Simulation summary

Crystal	Symmetry	Case	Functional	Remark	Result	observed
InAuAlAs3	#8	-	r²SCAN	-	calculated VBM–CBM gap 0.00 eV	-
TiCoGe2	#31	-	PET-OMat-S (machine-learned potential)	-	lowest zone-center optical phonon frequency (negative if imaginary) 75.05 cm⁻¹	-
phosphorus(III) iodide	#173	-	r2SCAN+D3(BJ)	-	elastic constant C13 4.67 GPa; elastic constant C33 11.90 GPa; elastic constant C44 5.11 GPa; νH 0.223	-
GeZr2O6	#5	-	RPBE	doubtful	reciprocal of the direction-averaged inverse hole effective mass 3.402 m₀	-
Ba2NdPaO6	#225	-	PBEsol	-	mean atomic volume 17.4 Å³/atom	-
ilmenite-type zinc metagermanate	-	-	PBEsol	-	calculated lowest direct bandgap 2.557 eV	-
Ti2PdZn	#123	(001) plane strained biaxially by -2%	PBEsol	-	lowest zone-center optical phonon frequency (negative if imaginary) 104.4 cm⁻¹	-
Cs2AgTaS4	#70	[100] axis strained uniaxially by +3%	PBEsol	-	CBM effective mass 2.93 m₀	-
TiTaN2	#166	-	r²SCAN	-	mean atomic volume 10.1 Å³/atom	-
SiGe	Pmma	-0.8% uniaxial strain along [001]	Tersoff (force field)	without LO-TO splitting	top zone-centre optical mode 514 cm⁻¹	Si0.5Ge0.5 (diamond-type random alloy, Fd-3m): highest zone-centre phonon = 490 cm⁻¹ (film, 300 K, Raman scattering)
ordered Sc0.75Al0.25N	#47	(100) plane strained biaxially by +1.5%	PBEsol	without LO-TO splitting	top zone-centre optical mode 670 cm⁻¹	-
BaTiO3	Amm2	+2.4% biaxial strain in the (100) plane	HSE06	-	calculated VBM–CBM gap 4.13 eV	unstrained BaTiO3 (perovskite, P4mm): band gap = 3.3 eV (approximate)